Simulation summary

Al3P2As in P3m1 | PBE | elastic constant C13: 38.87 GPa | elastic constant C33: 153.9 GPa | elastic constant C44: 39.25 GPa | Poisson's ratio (Hill average): 0.258 | Vickers hardness (empirical estimate): 6.714 GPa | longitudinal speed of sound in a polycrystal: 7.011 km/s
PdCo4Pt5 in P4/m | PBE | calculated band gap: 0.00 eV
Ru6MoW in P-6m2 | PET-OMat-S (machine-learned potential) | volume: 14.3 Å³/atom
h-BN, +1.5% biaxial strain in the (0001) plane, other dimensions held | HSE06@PBE | calculated band gap: 4.67 eV; vs experiment: unstrained BN (hexagonal, P63/mmc): band gap = 6.4 eV (approximate)
ZnCdCa in Ima2, -3% biaxial strain in the (001) plane | PET-OMAD-S (machine-learned potential) | volume: 21.9 Å³/atom
2H delafossite GaCuO2 | r²SCAN | volume: 11.0 Å³/atom; vs experiment: GaCuO2 (R-3m): volume = 11.32 Å³/atom (diffraction)
hcp Co in P63/mmc, +3.6% biaxial strain in the (0001) plane, other dimensions held | SevenNet-0 (machine-learned potential) | lowest optical phonon at the zone centre (negative if imaginary): 121.6 cm⁻¹
W4Se7Te in P3m1, +3% biaxial strain in the (0001) plane | rev-vdW-DF2 | calculated smallest direct gap: 0.812 eV
Co3RuSi4 in R3 | LDA | net moment: 0.04 μB/atom
GaAlIn4N6 in Cm | r²SCAN | lattice constant a: 12.59 Å | lattice constant b: 3.391 Å | lattice constant c: 8.066 Å | density: 6.386 g/cm³ | mean distance to the nearest neighbour: 2.015 Å | β of the conventional cell: 104.8 °
AlAsO4 in P3121, +3% biaxial strain in the (0001) plane, other dimensions held | HSE03 | calculated smallest direct gap: 5.374 eV
Ti2ZrHfSi8 in Amm2 | PET-OMat-S (machine-learned potential) (remark: without LO-TO splitting) | top optical phonon: 434 cm-1
Hf3CN2 in P21/m, -1% biaxial strain in the (001) plane | r²SCAN | longest distance from C to its first shell of neighbours: 2.269 Å | strain normal to the (001) plane: 0.663 %
PdPt3Si4 in Pm | PBEsol | energy of formation: -0.72 eV/atom
Ni2O2Se in I41md, at 4.5 GPa | PBEsol (remark: doubtful) | volume: 11.3 Å³/atom
NbTaP2 in P-6m2 | WC (remark: doubtful) | density of states within about 0.2 eV of the Fermi level: 0.667 states/eV per atom
GaBP2 in P3m1, +0.8% biaxial strain in the (0001) plane | PBEsol | lattice constant a: 3.516 Å | lattice constant c: 5.895 Å | density: 3.749 g/cm³ | mean distance to the nearest neighbour: 2.081 Å | shortest distance from P to its first shell of neighbours: 1.976 Å | longest distance from P to its first shell of neighbours: 2.334 Å
VHfO4 in P21/c | PBEsol | lattice constant a: 5.527 Å | lattice constant b: 4.701 Å | lattice constant c: 5.544 Å | density: 7.370 g/cm³ | mean distance to the nearest neighbour: 1.937 Å | β of the conventional cell: 113.4 °
HfSiCSn in P3m1, on the lattice of GeSiCSn | PBEsol | density of states at the Fermi level: 0.652 states/eV per atom
ZnAl2SiO6 in P-3m1, at 1.5 GPa | LDA | calculated band gap: 0.65 eV
La2Mn3Ir3Ge4 in P2/m, -0.75% biaxial strain in the (001) plane | PBEsol | lattice constant a: 5.423 Å | lattice constant b: 7.616 Å | lattice constant c: 5.510 Å | density: 10.88 g/cm³ | mean distance to the nearest neighbour: 2.577 Å | shortest distance from Ge to its first shell of neighbours: 2.426 Å
LiSbS2 in P3m1 | MACE-MPA-0 (machine-learned potential) | lowest optical phonon at the zone centre (negative if imaginary): 98.48 cm⁻¹
Ti2PbBaO6 in Amm2, at 9 GPa | PBEsol+U | mean electron mass: 0.67 m_e
Zn5CdO6 in Cm, +1.6% uniaxial strain along [001] | PET-MAD-S 1.6 (machine-learned potential) | volume: 12.5 Å³/atom
Al3GaAs4 in Pm, +1.5% shear strain between [001] and [100] | HSE06@PBE | calculated smallest direct gap: 1.736 eV; vs experiment: unstrained Ga0.25Al0.75As (alloy, F-43m): smallest direct gap = 2.42 eV (300 K, Schottky barrier photoresponse)
Sn4AuIn4Ag in C2 | LAK (remark: doubtful: it includes the strain energy of another functional's geometry) | energy of formation: 0.15 eV/atom
Al2Ni3Ti3 in Pm, -2% uniaxial strain along [001] | MEAM (force field) | energy relative to the unstrained cell: 3.687 meV/atom | uniaxial stress, positive in tension: -4.277 GPa
NbTaLi2O6 in R3 | PBEsol0 | calculated smallest direct gap: 5.764 eV
Cu3TaSe4 in P-43m | r2SCAN+rVV10 | bulk modulus: 41 GPa
ZrHfO4 in P-4m2 | WC | calculated band gap: 4.19 eV
Au3Bi in Fm-3m | PBEsol+SOC | mean Fermi velocity: 7.634 10⁵ m/s
ScTeCl, sheet | LDA | electron affinity: 5.15 eV